DFT results

NpMnB4 [Cmmm, orthorhombic]
functional: r2SCAN
average volume per atom: 10 Å³ per atom

FePd2Au [P4/mmm, tetragonal]
functional: r2SCAN
average volume per atom: 15 Å³ per atom

Pb2Bi2O4Te [I41/amd, tetragonal]
functional: r2SCAN+rVV10
average volume per atom: 24 Å³ per atom

RbCuF4 [I4/mcm, tetragonal]
functional: r2SCAN
average volume per atom: 17 Å³ per atom

Nb2Re2Fe3 [P6/mmm, hexagonal]
functional: r2SCAN
average volume per atom: 14 Å³ per atom

manganese(II) oxide [Iba2, orthorhombic]
functional: r2SCAN+U
average volume per atom: 14 Å³ per atom
measured: MnO (Fm-3m): volume 10.99 Å³/atom (diffraction)

EuNi4Cu [P-6m2, hexagonal]
functional: r2SCAN
average volume per atom: 14 Å³ per atom

KPrTe2 [R-3m, rhombohedral]
functional: r2SCAN
average volume per atom: 38 Å³ per atom
measured: volume 37.21 Å³/atom (diffraction)

ZnPtTe2 [P42/mmc]
functional: r2SCAN+rVV10
average volume per atom: 27 Å³ per atom

BaCdS2 [Pnma]
functional: HSEsol
average volume per atom: 26 Å³ per atom
measured: volume 26.38 Å³/atom (diffraction)

BaBiNiRuO6 [R3]
functional: r2SCAN
average volume per atom: 13 Å³ per atom

zabuyelite (lithium carbonate) [C2/c, monoclinic]
functional: HSE06
average volume per atom: 10 Å³ per atom
measured: volume 9.74 Å³/atom (diffraction)

chalcopyrite zinc tin antimonide
functional: r2SCAN
average volume per atom: 32 Å³ per atom

Ca(SeH)Br [P63mc, hexagonal]
functional: r2SCAN+rVV10
average volume per atom: 26 Å³ per atom

cubic K2TeCl6 [Fm-3m]
functional: r2SCAN
average volume per atom: 29 Å³ per atom
measured: volume 28.96 Å³/atom (diffraction)

RbAuBrCl2 [I4/mmm, tetragonal]
functional: HSEsol
average volume per atom: 30 Å³ per atom

PbMn3O6 [R3]
functional: r2SCAN
average volume per atom: 11 Å³ per atom

Cs2KSb [F-43m]
functional: r2SCAN+rVV10
average volume per atom: 43 Å³ per atom

TiTa2Os4RhB2 [P4/mbm, tetragonal]
functional: PBE
average volume per atom: 13 Å³ per atom

manganese dioxide [Fddd, orthorhombic]
functional: r2SCAN
average volume per atom: 10 Å³ per atom
measured: MnO2 (P42/mnm): volume 9.30 Å³/atom (diffraction)

LaRuP [P63/mmc]
functional: PBEsol
average volume per atom: 20 Å³ per atom

Yb2Ni7 [R-3m, rhombohedral]
functional: r2SCAN
average volume per atom: 14 Å³ per atom

CrO(OH) [P213]
functional: PBE+U
average volume per atom: 8 Å³ per atom
measured: CrO(OH) (Pmn21): volume 7.70 Å³/atom (diffraction)

BaPt2Pb [P63/mmc, hexagonal]
functional: r2SCAN
average volume per atom: 27 Å³ per atom

VRe3 [Ama2, orthorhombic], spin-paired calculation
functional: PBE
average volume per atom: 15 Å³ per atom

Sc2Ir5SiB2 [P4/mbm, tetragonal]
functional: r2SCAN
average volume per atom: 13 Å³ per atom
measured: volume 13.06 Å³/atom (diffraction)

yttrium fluoroselenide [P42/mmc, tetragonal]
functional: r2SCAN
average volume per atom: 24 Å³ per atom
measured: YSeF (Pnma): volume 21.28 Å³/atom (diffraction)

CoTcO4 [Cmmm]
functional: r2SCAN+U+rVV10
average volume per atom: 10 Å³ per atom

Sr5NbN5 [Pbcm, orthorhombic]
functional: HSE06
average volume per atom: 19 Å³ per atom
measured: volume 19.22 Å³/atom (diffraction)

CsAg3O4 [P4/mmm], no spin
functional: r2SCAN
average volume per atom: 20 Å³ per atom

CsNaGa2H8 [R-3, rhombohedral]
functional: r2SCAN
average volume per atom: 17 Å³ per atom

Sm2Lu2BiSb [I4mm]
functional: r2SCAN
average volume per atom: 29 Å³ per atom